DFT results

MS1 gives MoHfO₅ (Amm2) (under 2 GPa) a density of states N(E) averaged over approximately EF ± 0.2 eV of 0.365 states/eV per atom.

DFT (PBEsol) predicts that Cr3Si-type PtTi₃ (under +2.25% shear between [110] and [001]) has a density of states N(E) averaged over approximately EF ± 0.2 eV of 1.221 states/eV per atom, a strain-induced change in total energy of 1.498 meV/atom and a shear stress of 1.341 GPa.

MS-PBEl gives Hg₂PdNi (P4/mmm) a density of states N(E) averaged over approximately EF ± 0.2 eV of 0.352 states/eV per atom.

HSEsol predicts that Cu₃TiZr₂ (P4/mmm) has a density of states N(E) averaged over approximately EF ± 0.2 eV of 0.416 states/eV per atom, a degree of spin polarisation around EF of -5.82 % and a maximum local spin moment of 0.939 μ_B.

vdW-DF3-opt2 predicts that Ag₄Sr (I4/mmm) (ε_biax = +1.6% in the (100) plane) has a density of states N(E) averaged over approximately EF ± 0.2 eV of 0.390 states/eV per atom, a strain-induced change in total energy of 0.222 meV/atom and an average in-plane normal stress (+ tensile, − compressive) of 0.113 GPa.

DFT (PBEsol) gives LiAg₉ (Pmmm) (at the lattice parameters of Ag₉Cu) (remark: doubtful: the k-mesh, or the interpolation on it, may be too coarse) a density of states N(E) averaged over approximately EF ± 0.2 eV of 0.258 states/eV per atom.

DFT (r2SCAN) predicts that cubic perovskite TaSrO₃ has a density of states N(E) averaged over approximately EF ± 0.2 eV of 0.228 states/eV per atom.

OFR2 gives Al₄Pt₂W₂Nb (C222) (under 2 GPa) (remark: doubtful: the average over energy may be far from the value at the Fermi level itself, and can even change the other way) a density of states N(E) averaged over approximately EF ± 0.2 eV of 0.685 states/eV per atom.

DFT (PBEsol) predicts that PbMn₂MgO₆ (R3) has a density of states N(E) averaged over approximately EF ± 0.2 eV of 0.236 states/eV per atom, a degree of spin polarisation around EF of 91.86 % and a maximum local spin moment of 2.861 μ_B.

r2SCAN+D3(BJ) gives In₃B₂AsSb₄ (Imm2) a density of states N(E) averaged over approximately EF ± 0.2 eV of 0.122 states/eV per atom.

DFT-LDA predicts that Mo₂Nb₂CN₃ (P3m1) (under 4.5 GPa) has a density of states N(E) averaged over approximately EF ± 0.2 eV of 0.413 states/eV per atom.

DFT (r2SCAN) gives Cu₅Ag (R32) (at the lattice parameters of RhCu₅) a density of states N(E) averaged over approximately EF ± 0.2 eV of 0.306 states/eV per atom.

DFT-LDA gives PtV₃B₄ (Pmmm) (ε_biax = +3% in the (001) plane) a density of states N(E) averaged over approximately EF ± 0.2 eV of 0.764 states/eV per atom.

hybrid DFT (HSE06) gives AuTa (P4/mmm) a density of states N(E) averaged over approximately EF ± 0.2 eV of 0.519 states/eV per atom, a mean Fermi velocity ⟨vF⟩ of 7.839 10⁵ m/s, a VRH shear modulus G of 84.87 GPa, a Young's modulus (Voigt–Reuss–Hill average) of 224.4 GPa, an elastic stiffness constant C11 of 337.9 GPa and an elastic stiffness constant C12 of 134.7 GPa.

DFT (r2SCAN) predicts that NbTa₂CrN₄ (R3m) has a density of states N(E) averaged over approximately EF ± 0.2 eV of 0.382 states/eV per atom, a degree of spin polarisation around EF of 4.43 % and a maximum local spin moment of 2.754 μ_B.

DFT (r2SCAN) gives Co7AgNi2 (P3m1) a density of states N(E) averaged over approximately EF ± 0.2 eV of 0.681 states/eV per atom, a degree of spin polarisation around EF of -61.52 % and a maximum local spin moment of 1.981 μ_B.

DFT (PBEsol) gives Ru₂B₃ (P6₃/mmc) (under 10 GPa) a density of states N(E) averaged over approximately EF ± 0.2 eV of 0.191 states/eV per atom.

hybrid DFT (HSE06) gives CPb₃ (Pmmn) a density of states N(E) averaged over approximately EF ± 0.2 eV of 0.383 states/eV per atom.

HSEsol gives CrTiP (P6̄2m) (ε_biax = +0.8% in the (0001) plane) a density of states N(E) averaged over approximately EF ± 0.2 eV of 0.308 states/eV per atom, a strain-induced change in total energy of 2.442 meV/atom and an average in-plane normal stress (+ tensile, − compressive) of 3.915 GPa.

rVV10 predicts that PtKH₃ (P6₃/mmc) (remark: doubtful) has a density of states N(E) averaged over approximately EF ± 0.2 eV of 0.088 states/eV per atom.

DFT-LDA predicts that silver indium diselenide (R3̄m) (under +3.6% shear between [0001] and [112̄0]) has a density of states N(E) averaged over approximately EF ± 0.2 eV of 0.252 states/eV per atom and a mean Fermi velocity ⟨vF⟩ of 3.927 10⁵ m/s.

DFT-LDA gives YFeIn5 (P4/mmm) (remark: not the ground state) a density of states N(E) averaged over approximately EF ± 0.2 eV of 0.747 states/eV per atom, a degree of spin polarisation around EF of -49.25 % and a maximum local spin moment of 1.374 μ_B.

hybrid DFT (HSE06) predicts that In2PSb (P-4m2) (at 4.5 GPa) has a density of states N(E) averaged over approximately EF ± 0.2 eV of 0.328 states/eV per atom and a mean Fermi velocity ⟨vF⟩ of 11.51 10⁵ m/s.

r2SCAN+rVV10 predicts that ZrPt₂S₃Te₃ (P3m1) (at the lattice parameters of Hf₂ZrS₃Te₃) has a density of states N(E) averaged over approximately EF ± 0.2 eV of 0.340 states/eV per atom.

DFT (r2SCAN) predicts that Zr2Pb (I4/mcm) has a density of states N(E) averaged over approximately EF ± 0.2 eV of 0.463 states/eV per atom.

PBEsol+D3(BJ) gives CuSrBaP₂ (Cmc2₁) a density of states N(E) averaged over approximately EF ± 0.2 eV of 0.606 states/eV per atom.

As measured, unstrained Ni (Fm-3m) has an ordered moment of 0.6 μB (for Ni, reduced to saturation at 0 K). As measured, unstrained Ni (cubic, Fm-3m) has a magnetic anisotropy constant of -0.00548 MJ/m³ (298 K, K1). DFT-LDA predicts that fcc nickel (ε_biax = +1% in the (110) plane) has a density of states N(E) averaged over approximately EF ± 0.2 eV of 1.673 states/eV per atom, a mean Fermi velocity ⟨vF⟩ of 2.832 10⁵ m/s, a degree of spin polarisation around EF of -78.77 %, a maximum local spin moment of 0.605 μ_B, a magnetocrystalline anisotropy energy (positive for an easy axis) of 0.018 meV/atom and a Ku of 0.285 MJ/m³.

DFT (PBEsol) gives Mo8Ir (I4/mmm) (on the lattice of V8Ir) a density of states N(E) averaged over approximately EF ± 0.2 eV of 0.882 states/eV per atom.

DFT-LDA predicts that Cu2Ag6In (Immm) has a density of states N(E) averaged over approximately EF ± 0.2 eV of 0.281 states/eV per atom.

WC predicts that Al₂PtCo (P2₁) (uniaxial strain ε = +1.5% along [100]) has a density of states N(E) averaged over approximately EF ± 0.2 eV of 0.680 states/eV per atom, a degree of spin polarisation around EF of -18.16 % and a maximum local spin moment of 0.502 μ_B.

DFT (PBEsol) predicts that IrMnZr (Imma) ((001) plane strained biaxially by +1.5%, remaining dimensions unchanged) has a density of states N(E) averaged over approximately EF ± 0.2 eV of 1.005 states/eV per atom, a maximum local spin moment of 2.324 μ_B, a strain-induced change in total energy of 9.414 meV/atom and an average in-plane normal stress (+ tensile, − compressive) of 6.451 GPa.

LAK gives Sn₃Ag₃Cu₄ (P3m1) (remark: doubtful) a density of states N(E) averaged over approximately EF ± 0.2 eV of 0.344 states/eV per atom.